Task: estimate the PBEsol result for Hf2V2CN3 (C2/m) (+3% biaxial strain in the (100) plane, other dimensions held).
Answer: density of states N(E) averaged over approximately E_F ± 0.2 eV 0.561 states/eV per atom, E_strain 35.16 meV atom⁻¹ and average in-plane normal stress (+ tensile, − compressive) 17.11 GPa

Task: estimate the LDA result for ordered Si0.25Ge0.75 (P3m1) (remark: doubtful: the gap is so narrow that the bands may be inverted).
Answer: CBM effective mass 0.13 mₑ

Q: What does PBE0 give for Ca3Ti2SnO9 (P4/mmm)?
A: The theoretical energy band gap is 4.08 eV.

Task: estimate the PBEsol result for NbSiC2 (P3m1) (-2.4% uniaxial strain along [0001]).
Answer: volume per atom 11.9 Å3/atom

Task: estimate the PBEsol result for CoPd (P-6m2).
Answer: cell parameter a 2.653 angstrom, unit-cell parameter c 4.186 angstrom, mass density 10.76 g/cc, ⟨d_NN⟩ 2.594 angstrom, smallest first-neighbour distance of palladium 2.594 angstrom and longest Pd–neighbour distance in the first coordination sphere 2.653 angstrom

Q: What does MEAM (force field) give for MnFeCo3Ni3 (R-3m) (+0.8% biaxial strain in the (0001) plane)?
A: The volume per atom is 11.3 Å3/atom.

Task: estimate the MACE-MPA-0 (machine-learned potential) result for WCoPtNi (Pmmm).
Answer: volume per atom 13.2 Å3/atom

Q: What does PBEsol give for GaBP2 (R3m)?
A: The theoretical energy band gap is 0.36 eV.

Q: What does PBEsol give for LiCu3O2 (R-3m)?
A: The c33 is 112.9 GPa, the c44 is 9.50 GPa, the Poisson's ratio (Voigt–Reuss–Hill average) is 0.456, the longitudinal sound velocity v_l (polycrystalline) is 4.580 km/s, the polycrystalline shear wave velocity is 1.299 km/s and the Debye characteristic temperature from elastic data is 190.4 K.

Task: estimate the PBE result for ordered LuSi0.5Ge0.5 (Pmn2_1) (on the lattice of Ce2SiGe).
Answer: density of states N(E) averaged over approximately E_F ± 0.2 eV 0.442 states/eV per atom

Task: estimate the PBE+D3(BJ) result for rock-salt NaH (-1.2% uniaxial strain along [001]).
Answer: volume per atom 13.1 Å3/atom
In experiments on unstrained NaH (Fm-3m), the volume is 14.53 Å³/atom (diffraction).

Q: What does GW (G0W0 from LDA) give for H (Cmmm) (+0.75% shear strain between [010] and [100])?
A: The theoretical E_g (direct) is 14.71 eV.
Measurements on unstrained H2 (P63/mmc) find a band gap of 14.5 eV (vacuum-ultraviolet absorption).